Task: estimate the rev-vdW-DF2 result for epsilon-InSe (-3% uniaxial strain along [0001]).
Answer: cell volume per atom 29 Å³/atom

Q: What does PET-MAD-S 1.6 (machine-learned potential) give for BeCdZn2Te4 in Cm?
A: The cell volume per atom is 28 Å³/atom.

Task: estimate the SG4 result for tetragonal Ta3W2Mo in #123.
Answer: cell volume per atom 17 Å³/atom

Task: estimate the PET-OMat-S (machine-learned potential) result for Rh2Cu in I4/mmm.
Answer: cell volume per atom 13 Å³/atom

Task: estimate the LDA result for hexagonal CsPbCO3F in #187.
Answer: cell volume per atom 17 Å³/atom
In the lab, it shows a volume of 18.35 Å³/atom (293 K, diffraction).

Q: What does PET-MAD-S 1.6 (machine-learned potential) give for rhombohedral AuLaO2 in #166?
A: The cell volume per atom is 19 Å³/atom.

Task: estimate the SOGGA result for orthorhombic LiMgLaPd2 in #22.
Answer: cell volume per atom 20 Å³/atom

Q: What does PET-OMAD-S+D3(BJ) (machine-learned potential) give for CuInSe2 in Pm (at 0.5 GPa)?
A: The cell volume per atom is 21 Å³/atom.
Experimentally, CuInSe2 (I-42d) at ambient pressure has a volume of 24.29 Å³/atom (diffraction).

Task: estimate the PET-OMAD-S (machine-learned potential) result for trigonal Pb3Sn3S2Se4 in #164 (+0.75% uniaxial strain along [1-100]).
Answer: cell volume per atom 26 Å³/atom

Q: What does r2SCAN+D4 give for RbAsH in P-1?
A: The cell volume per atom is 26 Å³/atom.

Q: What does PBEsol give for rhombohedral YLaAl2O6 in #148?
A: The cell volume per atom is 14 Å³/atom.

Q: What does r2SCAN give for monoclinic CaMo2O5 in #11 (+3% biaxial strain in the (100) plane)?
A: The cell volume per atom is 13 Å³/atom.

Q: What does PBEsol give for orthorhombic Cd3Zn2Se2S2Te in #44?
A: The cell volume per atom is 25 Å³/atom.

Q: What does HSE06 give for rhombohedral PdNi2Sn4 in #166 (at 8 GPa)?
A: The cell volume per atom is 18 Å³/atom.

Task: estimate the rVV10 result for W2TiMoSe8 in Pmm2.
Answer: cell volume per atom 22 Å³/atom

Q: What does HISS+SOC give for RbHgScF6 in P312?
A: The cell volume per atom is 19 Å³/atom.